MS-PBEl predicts that Ga2BAs3 (I-4m2) (+3% biaxial strain in the (001) plane) has a calculated minimum direct energy gap of 0.657 eV.

DSH predicts that PdSeO4 (C2/c) has a calculated minimum direct energy gap of 5.534 eV.

HISS predicts that KMgCuS2 (P2/c) has a calculated minimum direct energy gap of 4.300 eV.

DFT-PBEsol gives wurtzite BP (P63mc) (+0.75% biaxial strain in the (11-20) plane) a calculated minimum direct energy gap of 2.610 eV. In experiments on BP (F-43m), the smallest direct gap is 4.25 eV (film, photo- and electroreflectance).

GW (G0W0@HSE06) gives KB3S5 (P1) (-2.4% uniaxial strain along [010]) a calculated minimum direct energy gap of 4.631 eV.

CAM-B3LYP predicts that Cd2AsI (I-42d) (at 1 GPa) has a calculated minimum direct energy gap of 3.845 eV.

DFT-PBEsol predicts that Na2PdC2 (P-3m1) has a calculated minimum direct energy gap of 0.785 eV. In the lab, it shows a smallest direct gap of 2.09 eV (powder, diffuse reflectance).

HSE12s+SOC predicts that Cu2ZnHfS4 (I-42m) (-0.8% biaxial strain in the (001) plane) has a calculated minimum direct energy gap of 2.546 eV.

MN15-L gives NaAlAsH (P6_3mc) (on the lattice of NaAlPH) a calculated minimum direct energy gap of 3.163 eV.

DFT-HSE06 predicts that FrLuSe2 (R-3m) has a calculated minimum direct energy gap of 2.855 eV.

DFT-HSE06 predicts that CsY2TlSe4 (P-6m2) has a calculated minimum direct energy gap of 3.062 eV.

CAM-B3LYP predicts that CsAuF6 (R-3m) has a calculated minimum direct energy gap of 8.088 eV.

evGW0@r2SCAN predicts that IrPS (P2_13) has a calculated minimum direct energy gap of 3.150 eV.

HISS+SOC predicts that BeCd3Se4 (I-42m) has a calculated minimum direct energy gap of 2.270 eV.

DFT-HSE06 predicts that 3C-AlN (+1.12% shear strain between [110] and [001]) has a calculated minimum direct energy gap of 5.520 eV. Experiment gives AlN (F-43m) a smallest direct gap of 5.93 eV (film, spectroscopic ellipsometry).

HISS predicts that Cu4SnSiS6 (Cm) has a calculated minimum direct energy gap of 2.203 eV. When Cu2Sn0.5Si0.5S3 (alloy, Cc) is measured, the band gap is 1.4 eV.

DFT-HSE06 gives delafossite AgGaO2 (R-3m) (-2% uniaxial strain along [0001]) a calculated minimum direct energy gap of 3.703 eV. When unstrained AgGaO2 (Pna21) is measured, the band gap is 2.19 eV (powder).

GW (G0W0@r2SCAN) gives CaGa2P2O7 (R32) a calculated minimum direct energy gap of 6.236 eV.

DFT-r2SCAN gives Al7P3As2Sb2 (R3m) a calculated minimum direct energy gap of 0.990 eV.

DFT-PBEsol gives YAlP2 (P3m1) a calculated minimum direct energy gap of 1.519 eV.

DD-r2SCANH+SOC predicts that BaBi2S4 (Cmcm) (on the lattice of SrBi2S4) has a calculated minimum direct energy gap of 0.828 eV.

SOGGA11-X gives Ca2Pb3O8 (C2/m) (at 15 GPa) a calculated minimum direct energy gap of 4.917 eV.

TASK gives KLi2P (Pmmn) a calculated minimum direct energy gap of 2.925 eV.

DFT-r2SCAN predicts that Li2HgBr4 (P-42m) has a calculated minimum direct energy gap of 2.600 eV.

DFT-PBEsol gives Be2Cd3Se2Te3 (Imm2) (at 2 GPa) a calculated minimum direct energy gap of 0.929 eV.

DFT (LDA) gives Al2PAs (P-4m2) (+2.4% uniaxial strain along [001], other dimensions held) a calculated minimum direct energy gap of 1.398 eV.

DFT-HSE06 predicts that SrCa2Te3 (P-3m1) has a calculated minimum direct energy gap of 3.369 eV.

DFT-HSE06 predicts that Th2N2Se (P-3m1) has a calculated minimum direct energy gap of 2.491 eV.

QSGW gives α-WO3 (P4/nmm) (+4.5% shear strain between [001] and [110]) a calculated minimum direct energy gap of 2.367 eV. Measurements on unstrained WO3 (P21/c) find a smallest direct gap of 3.5 eV (direct optical gap, photoelectrochemical).

DFT (LDA) predicts that Y4GaN5 (C2/m) has a calculated minimum direct energy gap of 1.079 eV.

HSE12s gives NaGaSe2O8 (C2/m) a calculated minimum direct energy gap of 5.791 eV, a polycrystalline shear modulus in the Voigt-Reuss-Hill approximation of 28.53 GPa, a VRH-averaged elastic modulus E of 68.52 GPa, a Poisson's ratio (Voigt–Reuss–Hill average) of 0.201, a polycrystalline P-wave velocity of 4.394 km/s and a polycrystalline transverse sound velocity of 2.688 km/s.

MS2 predicts that Li2Ba2PAs (P-6m2) has a calculated minimum direct energy gap of 1.192 eV.